alpha-CsSb (P212121) | HSE | volume: 48.7 A^3/atom; vs experiment: volume 46.16 Å³/atom (diffraction)
Na-Zn-Sn compound Na6ZnSn2 (C2/m, no. 12) | r²SCAN | volume: 27.9 A^3/atom; vs experiment: volume 28.26 Å³/atom (293 K, diffraction)
brannerite-type copper metavanadate (C2/m, no. 12) | r²SCAN | volume: 11.0 A^3/atom
Os-Sn compound Os2Sn3 (Pbcn, no. 60) | r²SCAN | volume: 19.3 A^3/atom
sodium orthoplumbate (Na4PbO4) (Cmcm, no. 63) | r²SCAN | volume: 15.6 A^3/atom
Cu2CdSiS4 (I-42m) | r²SCAN | volume: 19.1 A^3/atom; vs experiment: Cu2CdSiS4 (Pmn21): volume 19.24 Å³/atom (diffraction)
NaNO2 (Imm2) | r²SCAN | volume: 13.0 A^3/atom; vs experiment: volume 13.92 Å³/atom (diffraction)
Bi6ZrO12 (R-3) | r²SCAN+rVV10 | volume: 15.1 A^3/atom
palladium telluride (Pd3Te8) (R-3, no. 148) | r²SCAN | volume: 25.6 A^3/atom
Cd2TeSe (P-4m2) | r²SCAN+rVV10 | volume: 31.4 A^3/atom
Ruddlesden–Popper TiLaLiO4 | HSE | volume: 12.2 A^3/atom; vs experiment: volume 12.28 Å³/atom (diffraction)
Ti5GeSb2 (I4/mcm, no. 140) | r²SCAN | volume: 17.5 A^3/atom
Nb2Tl5S4Br9 (Immm, no. 71) | r²SCAN+rVV10 | volume: 28.6 A^3/atom
calcium beryllium phosphide (CaBeP) (P6_3/mmc, no. 194) | r²SCAN | volume: 17.0 A^3/atom
ScAsS (P2_1/m, no. 11) | r²SCAN | volume: 18.2 A^3/atom
Sr2Ga2S5 (Pbca) | r²SCAN+rVV10 | volume: 23.1 A^3/atom; vs experiment: volume 23.40 Å³/atom (diffraction)
KYW (KYW2O8) (C2/m, no. 12) | HSE | volume: 13.3 A^3/atom; vs experiment: KYW2O8 (C2/c): volume 13.10 Å³/atom (diffraction)
samarium nickel silicide (SmNiSi3) (Cmmm, no. 65) | r²SCAN | volume: 16.7 A^3/atom
Zr3SiO8 (I-42m, no. 121) | PBE0 | volume: 10.6 A^3/atom
half-Heusler CoMnSb | r²SCAN | volume: 16.6 A^3/atom
Au5Si2 (Cmcm) | r²SCAN | volume: 17.9 A^3/atom
yttrium diselenide (YSe2) (Immm, no. 71) | r²SCAN+rVV10 | volume: 25.4 A^3/atom
AuSCl (P-1, no. 2) | HSE06+D3 | volume: 23.1 A^3/atom
Nb-Ni-Al compound Nb2NiAl3 (R-3m, no. 166) | r²SCAN+rVV10 | volume: 14.7 A^3/atom